DFT results

With GFN1-xTB (tight binding), we obtain for SiC3 [Cc] an average volume per atom of 7.7 Å3/atom. With PET-OMAD-S (machine-learned potential), we obtain for In2PBr [Pmn21] an average volume per atom of 26.4 Å3/atom. With PBEsol, we obtain for In2Al3GaN6 (indium aluminum gallium nitride) [P1, No. 1] an average volume per atom of 12.1 Å3/atom. With PBE, we obtain for cubic double perovskite O6ScSr2Ta an average volume per atom of 13.6 Å3/atom. Calculations on the W-Ru compound WRu3 [P63/mmc, No. 194] with PET-OMAD-S (machine-learned potential) yield an average volume per atom of 13.9 Å3/atom. Calculations on ZrSnS4 (zirconium tin sulfide) [P2/m, No. 10] with PBE+D3(BJ) yield an average volume per atom of 22.2 Å3/atom. With r²SCAN, we obtain for In2Al5GaAs8 (indium aluminum gallium arsenide) [Imm2, No. 44] an average volume per atom of 24.2 Å3/atom. With PBE, we obtain for Heusler Cu2InSc [Fm-3m, No. 225] an average volume per atom of 16.6 Å3/atom. In the lab, it shows a volume of 16.09 Å³/atom (diffraction). Calculations on FeBC [P63mc] with PBE yield an average volume per atom of 8.1 Å3/atom. Calculations on Ge2Si [C2/c, No. 15] with PBEsol yield an average volume per atom of 21.9 Å3/atom. With WC, we obtain for Ge2HfO8Zr [Pm, No. 6] an average volume per atom of 11.0 Å3/atom. Calculations on GeO2 [Pa-3, No. 205] with PBE yield an average volume per atom of 9.0 Å3/atom. When GeO2 (P42/mnm) is measured, the volume is 9.22 Å³/atom (diffraction). Calculations on the Co-Pt-Ni compound CoPt2Ni2 [Imm2, No. 44] with EAM (force field) yield an average volume per atom of 12.4 Å3/atom. Calculations on CuPbO2 (copper lead oxide) [P4mm, No. 99] with rev-vdW-DF2 yield an average volume per atom of 14.9 Å3/atom. Calculations on Sr2HfTiO6 (strontium hafnium titanium oxide) [I4/m, No. 87] with SevenNet-l3i5 (machine-learned potential) yield an average volume per atom of 13.1 Å3/atom. Calculations on BaCo2As2 (barium cobalt arsenide) [I4/mmm, No. 139] with SevenNet-0 (machine-learned potential) yield an average volume per atom of 20.0 Å3/atom.